Calculated properties

DD-PBE0 gives a P_O center (3-fold site) in Sr₂InSbO₆ (space group C2/m) (1 in 18) a calculated widest gap near the Fermi level of 2.285 eV, a calculated gap between filled and empty levels of 2.285 eV, a net spin moment of the cell of 1 μB and a largest spin moment on one atom of 0.492 μB. As measured, undoped Sr2InSbO6 (P21/c) has a band gap of 4.2 eV (powder, diffuse reflectance).

rev-vdW-DF2 gives a N_C center in YAlCO (space group P6₃mc) (1 in 8) a calculated widest gap near the Fermi level of 1.180 eV and a calculated gap between filled and empty levels of 0.000 eV.

HSE predicts that a neutral O vacancy (site 3 of 4) in CdZn3O4 (space group P21) (32-atom cell) has a calculated widest gap near the Fermi level of 2.495 eV and a calculated gap between filled and empty levels of 2.495 eV. As measured, CdZn3O4 (alloy, P63mc) has a band gap of 2.46 eV (film, near-band-edge luminescence).

DD-r2SCANH predicts that a Cs_Ba center in baryte (BaSO₄) (1 in 8) has a calculated widest gap near the Fermi level of 8.248 eV, a calculated gap between filled and empty levels of 1.621 eV, a net spin moment of the cell of 1 μB and a largest spin moment on one atom of 0.417 μB.

DD-RSH-CAM predicts that a Te_I center (site 1 of 2) in RbKSr₂I₆ (space group R3) (1 in 18) (remark: doubtful) has a calculated widest gap near the Fermi level of 3.001 eV.

HSE predicts that Rb substituting for Cs in CsBF4 (space group Pnma) (1 in 4) has a calculated widest gap near the Fermi level of 10.09 eV and a calculated gap between filled and empty levels of 10.09 eV.

AM05 gives a Sb_Te center in ordered GeSe₀.₇₅Te₀.₂₅ (space group Pmn2₁) (1 in 4) a calculated widest gap near the Fermi level of 0.474 eV and a calculated gap between filled and empty levels of 0.000 eV.

HSEsol predicts that a Heᵢ× center in RbAgSiF₆ (space group P312) (27-atom cell) has a calculated widest gap near the Fermi level of 5.394 eV and a calculated gap between filled and empty levels of 5.394 eV.